First-principles data

| Crystal | Space group | Case | experiment | Theory | Remark | Result |
|---|---|---|---|---|---|---|
| Ta6Ni7 | R-3m | - | - | LDA | doubtful: it includes the strain energy of another functional's geometry | formation energy -0.28 eV/atom |
| WCu5 | Amm2 | - | - | PET-OMat-S (machine-learned potential) | without LO-TO splitting | highest zone-center phonon 241 cm-1 |
| PrSCl | P4/nmm | - | - | r2SCAN | - | largest spin moment on one atom 1.870 μB |
| MnAg6Pt2 | Immm | FM | - | PBEsol | - | lattice constant a 4.073 Å; lattice constant b 8.294 Å; lattice constant c 8.474 Å; density 12.67 g/cm³; mean distance to the nearest neighbour 2.737 Å |
| BaSrScNbO6 | R3 | - | - | HSE06 | doubtful: two programs disagree under PBEsol | hole mass (harmonic mean over directions) 2.272 m_e |
| ordered AgInSe1.25S0.75 | P1 | - | - | evGW0@PBEsol | - | calculated smallest direct gap 0.866 eV |
| FeSbSe | P21/c | +1.2% biaxial strain in the (001) plane | - | r2SCAN | - | volume 18.3 Å³/atom |
| SrAg2Si2 | I4/mmm | -2% (001) biaxial strain | unstrained SrAg2Si2 (I4/mmm): volume 20.11 Å³/atom (diffraction) | PET-OMAD-S (machine-learned potential) | - | volume 19.1 Å³/atom |
| Ni8AgAu | P2/m | - | - | r2SCAN | - | density of states within about 0.2 eV of the Fermi level 1.068 states/eV per atom; spin polarisation near the Fermi level -71.01 %; largest spin moment on one atom 0.825 μB |
| La2RhPdB2N2 | P-4m2 | - | - | HSE06 | - | density of states within about 0.2 eV of the Fermi level 0.216 states/eV per atom; shear modulus (Hill average) 78.03 GPa; Young's modulus (Hill average) 202.1 GPa; elastic constant C11 237.1 GPa; elastic constant C12 119.0 GPa; elastic constant C13 118.7 GPa |
| GaAlAs2 | P-4m2 | - | - | PBEsol | - | volume 22.8 Å³/atom |
| GaNbO4 | C2/m | uniaxial [100] strain of +1.5%, laterally clamped | - | LDA | doubtful | hole mass (harmonic mean over directions) 2.683 m_e |